Computed values

Calculations on VTaGe4 (space group C2/m) (at 20 GPa) with optB88-vdW yield a mean atomic volume of 14.3 Å³ per atom.
Calculations on SrCa2LaNi (space group P4/mmm) (-2.25% biaxial strain in the (100) plane) with r2SCAN yield a mean atomic volume of 35.3 Å³ per atom.
With r2SCAN, we obtain for SnCd₃STe₃ (space group Pm) a mean atomic volume of 27.9 Å³ per atom.
With r2SCAN, we obtain for Sr₂Ag₃In (space group Cm) (at a pressure of 2 GPa) a mean atomic volume of 25.5 Å³ per atom.
Calculations on TiSiO₄ (space group F-43m) with LDA yield a mean atomic volume of 20.3 Å³ per atom.
With LDA, we obtain for HfZrPtSe₆ (space group P3m1) ((0001) in-plane biaxial strain of +1%) a mean atomic volume of 22.5 Å³ per atom.
With vdW-DF3-opt2, we obtain for CaNiSn (space group P4/nmm) a mean atomic volume of 22.0 Å³ per atom.
Calculations on CaPd2Zn2 (space group Fmmm) with HSEsol yield a mean atomic volume of 18.4 Å³ per atom.
Calculations on C3S2 (space group Cmce) (at 0.5 GPa) with HSE06+D3 yield a mean atomic volume of 21.6 Å³ per atom.
Calculations on Ni₆SiAs (space group P4/mmm) with HSE06 yield a mean atomic volume of 10.7 Å³ per atom.
With MACE-MPA-0 (machine-learned potential), we obtain for fluorite-type NiSi₂ ((110) in-plane biaxial strain of +0.75%) a mean atomic volume of 13.6 Å³ per atom. Experimentally, unstrained NiSi2 (Fm-3m) has a volume of 13.17 Å³/atom (diffraction).
Calculations on Ba2TeH2 (space group I4/mmm) with SevenNet-0 (machine-learned potential) yield a mean atomic volume of 27.9 Å³ per atom.
Calculations on Sr2SnI6 (space group C2/m) with LDA yield a mean atomic volume of 40.3 Å³ per atom.
Calculations on ordered Zn₀.₂₅Cd₀.₇₅Se₀.₅Te₀.₅ (space group Cmm2) with PET-OMat-S (machine-learned potential) yield a mean atomic volume of 31.3 Å³ per atom.
With HSE06, we obtain for La₆Al₂O (space group Fm-3m) a mean atomic volume of 29.2 Å³ per atom.
With HSE06, we obtain for Ca3Hf2ZrN6 (space group C2/m) a mean atomic volume of 13.1 Å³ per atom.
Calculations on TaW₂B₆ (space group R-3m) (uniaxially strained by -0.5% along [11-20]) with r2SCAN+SOC yield a mean atomic volume of 8.9 Å³ per atom.
Calculations on Ag₄Hg (space group Immm) with BEEF-vdW yield a mean atomic volume of 19.7 Å³ per atom.
Calculations on Sc₄FeRu₃In₄ (space group Imm2) with PET-OMat-S (machine-learned potential) yield a mean atomic volume of 18.3 Å³ per atom.
Calculations on NbB (space group P2₁/m) with r2SCAN yield a mean atomic volume of 11.4 Å³ per atom. Measurements on NbB (Cmcm) find a volume of 11.39 Å³/atom (diffraction).
Calculations on ScHf₃O₂S₂ (space group P3m1) with PBEsol yield a mean atomic volume of 13.8 Å³ per atom.
With r2SCAN+rVV10, we obtain for AgLaZnIn2 (space group I4mm) a mean atomic volume of 23.2 Å³ per atom.
With PBEsol, we obtain for Ba3NF3 (space group Pm-3m) a mean atomic volume of 23.2 Å³ per atom.
With r2SCAN, we obtain for Sn₂SiGe₃ (space group P3m1) a mean atomic volume of 26.3 Å³ per atom.
Calculations on GeTe (space group P3m1) with r2SCAN+rVV10 yield a mean atomic volume of 30.9 Å³ per atom. Experiment gives GeTe (Fm-3m) a volume of 26.81 Å³/atom (diffraction).
With PET-MAD-S 1.6 (machine-learned potential), we obtain for ordered InP₀.₂Sb₀.₈ (space group Imm2) a mean atomic volume of 32.9 Å³ per atom.
With EAM (force field), we obtain for AlAg (space group Pmmn) (remark: doubtful: it relaxed to a cell whose proportions differ from the given one's by over 8%) a mean atomic volume of 16.7 Å³ per atom. When AlAg (R-3m) is measured, the volume is 17.18 Å³/atom (diffraction).
Calculations on CuI (space group C2/m) with HSE06+D3(BJ) yield a mean atomic volume of 28.7 Å³ per atom. Experimentally, CuI (F-43m) has a volume of 27.74 Å³/atom (diffraction).
Calculations on zinc-blende CdTe (space group F-43m) with PBEsol yield a mean atomic volume of 34.2 Å³ per atom. When it is measured, the volume is 34.01 Å³/atom (diffraction).
Calculations on TiVZn₄ (space group P4/mmm) with MACE-MPA-0 (machine-learned potential) yield a mean atomic volume of 14.4 Å³ per atom.
Calculations on MoSeTe (space group R3m) with rev-vdW-DF2 yield a mean atomic volume of 22.9 Å³ per atom.
With PET-OMAD-S (machine-learned potential), we obtain for ordered Sn₀.₁₂₅Ge₀.₁₂₅Si₀.₇₅ (space group Pmm2) (at a pressure of 2 GPa) a mean atomic volume of 21.3 Å³ per atom.